Computed values

Crystal	Space group	Case	Functional	Remark	Result	experiment
Zr₃Mn₃Ge₂Si	P-62m, #189	-	HSEsol	-	theoretical electronic band gap 0.00 eV	-
AgCdAlTe₃	Cm, #8	-	DFT-PBEsol	-	electron effective mass 0.08 m_e	-
SrZn5	P6/mmm	Zr substituting for Sr, 1 in 6	DFT-PBEsol	-	average DOS within approximately ±0.4 eV of the Fermi level 0.380 states/eV per atom	-
Nb₂WCN₂	P-6m2, #187	(11-20)-oriented surface, 4.4 Å thin film	DFT-HSE06	doubtful: it includes the strain energy of another functional's geometry	γ_surf 3.19 J/m²	-
Ti2WMoC4	R3m	-	DFT-r2SCAN	-	volume per atom 10.2 Å³/atom	-
CaZrIr₂Al	I-4m2, #119	(100)-oriented surface, 6.3 Å thin film	vdW-DF3-opt1	doubtful: it includes the strain energy of another functional's geometry	γ_surf 1.60 J/m²	-
CsHSe	-	(100)-oriented slab, around 10 Å in thickness, indices relative to the ordered structure's axes, outermost Cs exchanged for Tl	DFT-r2SCAN	-	valence band maximum below the vacuum level 5.18 eV	-
MnPt₃	P6₃/mmc, #194	(0001)-oriented surface, 6.8 Å thin film	DFT-r2SCAN	-	γ_surf 1.59 J/m²	-
delafossite copper gallium oxide	R-3m, #166	sulfur on the oxygen site (S(O)), 3.12% S doping	DSH	-	theoretical widest gap in the density of states around EF 3.211 eV; theoretical HOMO-LUMO energy gap ΔEHL 3.211 eV	undoped CuGaO2 (R-3m): band gap = 2.55 eV (powder, optical absorption)
Ba₄In₂O	P2₁/m, #11	neutral nitrogen interstitial defect (Nᵢ), 28-atom simulation cell, with respect to the elemental phases	MACE-MPA-0 (machine-learned potential)	-	defect formation enthalpy ΔHf -0.30 eV	-
Zr4NbN4	I4/m	(100) surface, 7.1 Å film	vdW-DF3-opt1	-	average DOS within approximately ±0.2 eV of the Fermi level 0.438 states/eV per atom	-
Cu7GaSi2	I4/mmm	Li substituting for Ga, 1 in 5	DFT-HSE06	-	average DOS within approximately ±0.4 eV of the Fermi level 0.238 states/eV per atom	-
IrPdSi₂	P2₁/m, #11	(110)-oriented surface, 8.8 Å thin film	HISS	-	work function 4.83 eV	-
D023 MgAg₃	-	(100)-oriented surface, 6.1 Å thin film	DFT-HSE06	-	work function 4.06 eV	-
TaSi₂C₃	Cm, #8	tungsten on the tantalum site (W(Ta)) (site 2 of 2), site fraction 1/6	DFT (LDA)	doubtful: it includes the strain energy of another functional's geometry	energy of substitution 0.96 eV	-
3C-elemental silver	-	-	BLYP	-	average DOS within approximately ±0.2 eV of the Fermi level 0.267 states/eV per atom; avg. Fermi velocity vF 14.24 10⁵ m/s	-
Zr₆CO₂	P-31m, #162	-	DFT-HSE06	-	elastic constant C33 299.1 GPa; elastic constant C44 48.78 GPa; νH 0.324; isotropic aggregate VP 6.214 km s⁻¹; vt (polycrystal) 3.168 km s⁻¹; Debye temperature derived from elastic moduli 418.8 K	-
VMoMnFeAl	R3m, #160	(11-20)-oriented surface, 6.1 Å thin film	DFT-HSE06	-	theoretical electronic band gap 0.00 eV	-
Ni₃Sn₂	C2/m, #12	arsenic on the tin site (As(Sn)) (6-fold site), site fraction 1/12	DFT-HSE06	-	average DOS within approximately ±0.4 eV of the Fermi level 0.387 states/eV per atom	-
MgHg₂S₃	Cmc2₁, #36	(100)-oriented surface, 6.1 Å thin film	HSE12	-	E_vac − E_CBM 3.57 eV	-
Cd₃S₂Te	Cm, #8	neutral missing sulfur atom (v(S)) (site 1 of 4), cell size N_atoms = 36	HISS	-	theoretical widest gap in the density of states around EF 2.191 eV; theoretical HOMO-LUMO energy gap ΔEHL 2.191 eV	-
Au₁₂Cu₃Zn	P4/mmm, #123	indium on the gold site (In(Au)) (site 3 of 5), 4.17% In doping	r2SCAN-L	doubtful	average DOS within approximately ±0.4 eV of the Fermi level 0.288 states/eV per atom	-
wurtzite MgTe	P63mc	Li substituting for Mg, 25% Li	DFT-PBEsol	doubtful	theoretical widest gap in the density of states around EF 2.050 eV	undoped MgTe (β, wurtzite, P63mc): band gap = 3.49 eV (direct)
Ag₂In	Pnma, #62	(010)-oriented surface, 4.2 Å thin film	DFT-r2SCAN	-	⟨dNN⟩ 2.864 Å; film thickness (nucleus to nucleus) 3.155 Å; minimum atomic pair distance r_min 2.820 Å	-